Compound & Space group & System & Functional & Remark & V/N [A^3/atom] & experimental value \\
\hline
cadmium pyrotantalate & Fd$\bar{3}$m & - & r²SCAN+D3(BJ)-ATM & - & 12.7 & volume = 12.71 Å³/atom (diffraction) \\
Mg$_2$TeS & P$\bar{4}$m2 & - & vdW-DF2 & - & 29.9 & - \\
Cs$_2$PbZn$_2$Te$_4$ & C2/m & - & r²SCAN & - & 37.1 & - \\
GaAl$_5$ & P$\bar{6}$m2 & - & SevenNet-l3i5 (machine-learned potential) & - & 16.8 & - \\
Mg$_4$NiRh & Cmmm & under biaxial strain of -2% in the (010) plane & r²SCAN & - & 16.3 & - \\
CsVTe$_3$ & C222$_1$ & - & PBEsol & - & 32.4 & - \\
As$_3$PTe$_6$ & Pm & - & rVV10 & doubtful: the cells may differ in a second way, such as a distortion that only some of them made, so their differences needn't come from the stated change & 29.6 & - \\
ScGaN2 & P3m1 & - & PBEsol & - & 12.8 & - \\
Sn4SiGe5 & R3m & at 1 GPa & PET-OMAD-S (machine-learned potential) & - & 26.4 & - \\
WNi$_4$Cu & F$\bar{4}$3m & - & PBEsol & - & 11.4 & - \\
YAgSn & F$\bar{4}$3m & - & HSE06 & - & 25.2 & - \\
Sc$_4$Ag$_4$AlIn$_3$ & Imm2 & - & r²SCAN & - & 20.3 & - \\
InAlN2 & R-3m & at 5 GPa & PBEsol & - & 10.2 & - \\
Ga$_2$PSb & R3m & under biaxial strain of -2.4% in the (0001) plane & revPBE0+SOC & - & 23.8 & - \\
ZrAuAgZn & Imm2 & - & PBEsol & - & 17.2 & - \\
LiCuGa$_2$O$_4$ & P$\bar{6}$m2 & - & r²SCAN & - & 10.8 & - \\